DFT results

SnSeS (space group R$\bar{3}$m, No. 166); rev-vdW-DF2; enthalpy of formation -0.37 eV per atom
scandium zirconium sulfide Sc$_{2}$Zr$_{3}$S$_{7}$ (space group C2/m, No. 12); GGA-PBEsol; calculated VBM–CBM gap 0.00 eV
alpha-CsCl; HSE06, on the structure from r2SCAN+rVV10; HSE06 electronic dielectric constant 2.74; vs expt.: electronic permittivity = 2.6
LuYBi2O6 (space group R3); r²SCAN; volume per atom 15.6 Å^3/atom
rubidium platinum arsenide Rb$_{2}$PtAs$_{2}$ (space group Cmcm, No. 63); r2SCAN+rVV10; static k value 11.3
scandium manganese boride ScMnB$_{2}$ (space group Pnma, No. 62); r²SCAN; shear modulus 140.2 GPa; elastic modulus (E) 321 GPa
titanium hydride TiH$_{3}$ (space group Pm$\bar{3}$n, No. 223); a learned potential, harmonic, on a structure that the potential relaxed and DFT didn't; frequency of the softest zone-centre optic mode with a machine-learning interatomic potential (negative when imaginary) 261 1/cm; MLIP highest zone-center phonon frequency without the non-analytical correction 1426 1/cm; lowest phonon frequency at cell-doubling wavevectors from a machine-learning potential (negative if imaginary) -136 1/cm; largest imaginary phonon frequency from a machine-learning potential (given as negative, 0 if none) -136 1/cm; phonon ω$_{max}$ (MLIP) 1426 1/cm
Li-Hg-Pb-Bi compound Li$_{2}$Hg$_{3}$PbBi$_{4}$ (space group Pmmm, No. 47); r2SCAN+rVV10; calculated VBM–CBM gap 0.00 eV
KVTeO6 (space group Pnma); r2SCAN+rVV10; net magnetization 0.00 μB/atom
La-Rh-Be compound LaRh$_{3}$Be$_{2}$ (space group P6/mmm, No. 191); isotropic Eliashberg theory in PBEsol; superconducting transition temperature from isotropic Eliashberg theory 0.1 K
sodium zinc indium telluride NaZnInTe$_{3}$ (space group P2$_{1}$, No. 4), temperature: 300; Boltzmann equation in r2SCAN; average κ$_{L}$ (r2SCAN, 300 K) 0.97 W m⁻¹ K⁻¹; κ$_{lat}$ along the lowest-conductivity axis (T = 300 K, BTE, r²SCAN) 0.93 W m⁻¹ K⁻¹; κ$_{ph}$ anisotropy ratio (max/min, 300 K, r2SCAN-BTE) 1.09; average phonon broadening relative to mode frequency at 300 K from the BTE with the r2SCAN functional 4.5 %; ratio of coherence conductivity κ$_{c}$ to total lattice thermal conductivity κ$_{L}$ at 300 K (BTE with the r2SCAN functional) 12 %
Hf-Rh-Zn compound HfRh$_{2}$Zn (space group Fm$\bar{3}$m, No. 225); r2SCAN, from the optical spectrum; plasma frequency ω$_{p}$ of the free electrons 2.94 eV